DFT-PBEsol predicts that Au2In2SnSb [Pmm2, No. 25] has a volume per atom of 24.3 A^3/atom. DFT-PBEsol predicts that orthorhombic lanthanum scandate [Pnma, No. 62] has a volume per atom of 13.1 A^3/atom. In the lab, LaScO3 (Pnma) shows a volume of 13.31 Å³/atom (diffraction). DFT-r2SCAN predicts that AuCuSn2 [R3, No. 146] (-1% (0001) biaxial strain) has a volume per atom of 20.6 A^3/atom. PET-MAD-S 1.6 (machine-learned potential) gives HfZrTiGeO8 [I-4, No. 82] a volume per atom of 10.5 A^3/atom. SevenNet-0 (machine-learned potential) predicts that Pt6CuSi [P4/mmm, No. 123] (at a pressure of 1.5 GPa) has a volume per atom of 14.8 A^3/atom. EAM (force field) predicts that Co2PtCu4 [R3m, No. 160] has a volume per atom of 12.0 A^3/atom. DFT-PBEsol gives CuPt-ordered InGaSb2 [R3m] (+2% biaxial strain in the (11-20) plane) a volume per atom of 32.4 A^3/atom. DFT-PBEsol gives Pb2ScNbO6 (lead scandium niobate) [Amm2, No. 38] (uniaxial strain ∥ [100]: +1.5%) a volume per atom of 13.8 A^3/atom. PBE+D3(BJ) gives CO2 (carbon dioxide) [Ima2, No. 46] a volume per atom of 9.2 A^3/atom. In the lab, CO2 (Pa-3) shows a volume of 14.82 Å³/atom (150 K, diffraction). optB88-vdW gives AsPTe3 [C2/m, No. 12] a volume per atom of 29.5 A^3/atom. DFT-r2SCAN predicts that NiZrP2 [P4/nmm, No. 129] has a volume per atom of 14.5 A^3/atom. AM05 gives ZrTi4N5 [Immm, No. 71] (at a pressure of 1.5 GPa) a volume per atom of 9.8 A^3/atom.